Simulation summary

Q: What does GGA-PBEsol give for the (10-11) surface of Ca4Pt3 [R-3m] (8.3 Å film)?
A: The workfunction is 2.45 eV.

As measured, NiO4W (wolframite, P2/c) has a band gap of 2.97 eV.
Task: estimate the GGA-PBEsol result for NiO4W [C2/m].
Answer: computed largest gap near EF 1.070 eV and computed HOMO-LUMO energy gap ΔEHL 1.070 eV

Q: What does r²SCAN+rVV10 give for BrF2GeTl [P2_1/m]?
A: The computed energy gap is 3.00 eV.

Q: What does GGA-PBEsol give for a Ga-on-Sn substitution (Ga_Sn) (4-fold site) in AlCu4La2Sn3 [C222] (1 in 9)?
A: The average DOS within approximately ±0.4 eV of the Fermi level is 0.415 states/eV per atom.

In the lab, Al2Ru (Fddd) shows a band gap of 0.3 eV (polycrystal, 95% dense, Arrhenius fit of resistivity above 500 K).
Task: estimate the HSE03 result for Al2Ru [Fddd].
Answer: computed energy gap 0.44 eV

Task: estimate the GGA-PBEsol result for a (11-20) slab of CsSb2TlZn2 [P-3m1] (9.0 Å film).
Answer: electron affinity (EA) 3.06 eV

Task: estimate the DFT-LDA result for the (100) surface of Ni4ZnAl [C2/m] (15.3 Å film).
Answer: workfunction 4.81 eV

Task: estimate the r²SCAN result for a Sr-on-K substitution (Sr_K) (14-fold site) in IK5O2Pd [P4/mmm] (1 in 20).
Answer: substitutional energy -0.48 eV

Task: estimate the GGA-PBEsol result for Al4Ir3Rh [I4/mmm].
Answer: lowest optical-branch frequency at the BZ center (negative for an imaginary mode) 114.2 cm⁻¹

Task: estimate the r²SCAN+rVV10 result for a Si-on-C substitution (Si_C) in a sheet of CoC4N2H4Cl2 (1 in 8) (remark: doubtful).
Answer: valence band maximum below the vacuum level 5.28 eV

Q: What does GGA-PBEsol give for AlPt3Y2 [P6_3/mmc]?
A: The elastic stiffness c33 is 279.1 GPa, the elastic stiffness c44 is 45.12 GPa and the νH is 0.293.

Q: What does r²SCAN+D3(BJ)-ATM give for a (001) slab of Al2O5V [Cmcm] (9.6 Å film)?
A: The electron affinity (EA) is 4.51 eV.